RbLi2Ga2(BO3)3 (P2/c): calculated and measured properties

Volume. Calculations give 11.66 Å³/atom with r2SCAN meta-GGA. Measurements give 11.69 Å³/atom (296 K, diffraction).